Experiment gives Ge2SSe (alloy, Pnma) an ionisation energy of 5.6 eV (XPS). PBEsol predicts that a sheet of Ge2SSe (Pmc21) (4 layers) (remark: doubtful) has an ionization energy of 4.77 eV.
Measurements on GeS (orthorhombic (GeS-type, Pnma)) find an ionisation energy of 5.7 eV (photoemission). LDA gives a 2D form of orthorhombic GeS (2 layers) an ionization energy of 5.13 eV.
optB86b-vdW gives a 2D form of BN (P-6m2, No. 187) (1 layer) an ionization energy of 5.94 eV.
Experimentally, AlN (P63mc) has an ionisation energy of 9.5 eV (air-exposed epitaxial film, unchanged after sputter and anneal, synchrotron ARUPS). r²SCAN predicts that the (110) face of cubic AlN (F-43m, No. 216) (9.3 Å film) has an ionization energy of 5.82 eV.
PBE0@PBE gives the (11-20) face of ordered In0.5Al0.5Sb (P3m1, No. 156) (8.9 Å film) an ionization energy of 5.52 eV.
PBEsol gives a 2D form of ordered GaSe0.75S0.25 an ionization energy of 5.97 eV.
HSE06@PBE gives the (100) face of ordered Cd0.5Hg0.5S (Pca2_1, No. 29) (3.6 Å film) an ionization energy of 6.18 eV.
r²SCAN predicts that the (0001) face of ilmenite NbLiO3 (14.2 Å film) has an ionization energy of 7.01 eV.
LDA predicts that the (11-20) face of Al3GaAsSb3 (R3m, No. 160) (8.6 Å film) has an ionization energy of 4.96 eV.
PBE gives a (001) film of CaBr2 (about 11 Å thick, with Pb for the outermost Ca) an ionization energy of 6.14 eV.
PBEsol predicts that the (111) surface of antifluorite Li2Se (Fm-3m) (6.9 Å film) has an ionization energy of 4.65 eV.
HSE06@PBE gives the (100) face of t-HfO2 (5.3 Å film) an ionization energy of 5.80 eV.
PBEsol predicts that the (11-20) face of ordered In0.5Ga0.5N (R3m, No. 160) (8.4 Å film) has an ionization energy of 5.30 eV.
AM05 gives the (010) surface of Ga3AlAs4 (Cm) (6.1 Å film) an ionization energy of 5.00 eV.
PBEsol gives the (11-20) surface of CuPt-ordered InAlP2 (R3m) (4.0 Å film) an ionization energy of 5.76 eV.
r²SCAN gives the (11-20) face of In5NAs4 (R3m, No. 160) (6.3 Å film) an ionization energy of 5.11 eV.